DFT results

## CoBr2 (I-42d)
r2SCAN+rVV10 results
crystal density: 4.34 g/cc
energy relative to competing phases: 32 meV/atom
E_coh per atom: 3.25 eV atom⁻¹
measured: CoBr2 (P-3m1): cohesive energy = 3.1 eV per atom; CoBr2 (hexagonal, P-3m1): density = 4.91 g/cm³ (298 K)

## Be1 Mg1 S3 Zn1 (Pmn2_1)
r2SCAN+rVV10 results
volume per atom: 17.2 A^3/atom

## O4 Ta1 Ti1 (P-1)
r2SCAN+U results
volume per atom: 13.2 A^3/atom

## Cu1 Fe3 Ti4 (Im-3m)
r2SCAN meta-GGA results
maximum local moment m_max: 1.86 μ_B
magnetization: 0.04 T
Fermi-level spin polarization magnitude: 27 %

## Zr3O (P6222), (10-12) surface
GGA-PBEsol results
work function: 3.36 eV

## Mg1 Sn2 Y3 (Pmc2_1)
r2SCAN meta-GGA results
remark: the magnetic order is undecided
maximum local moment m_max: 0.21 μ_B
magnetization: 0.10 T
Fermi-level spin polarization magnitude: 27 %
E(lowest non-FM order) − E(FM): -1 meV per magnetic atom

## O4 Ru1 Ti1 (I4_1md)
r2SCAN+U results
bulk modulus B: 249 GPa

## L12 Co3Pt, u: 4.0, double counting: fixed, bands: r2scan, kelvin: 600
r2SCAN+DMFT at 600 K with U = 4 eV and a fixed double counting results
magnetic-ion contribution to the states at the poorer edge of the DMFT gap (0 if there is no gap or a wide band sets it): 0.00 %

## L21 ScAu2Al
r2SCAN meta-GGA results
theoretical energy gap: 0.00 eV
measured: band gap = 0 eV (a metal, no gap)

## Al1 La1 Mn3 N4 (P-4)
r2SCAN meta-GGA results
net spin moment: 0.00 μ_B/atom

## Cu1 Mn2 O4 (Imma)
r2SCAN+U results
volume per atom: 10.5 A^3/atom
measured: Cu1 Mn2 O4 (Fd-3m): volume = 10.25 Å³/atom (diffraction)

## Sb1 Se1 (P-3m1)
r2SCAN+D4 results
shear modulus: 20 GPa
E-modulus: 49 GPa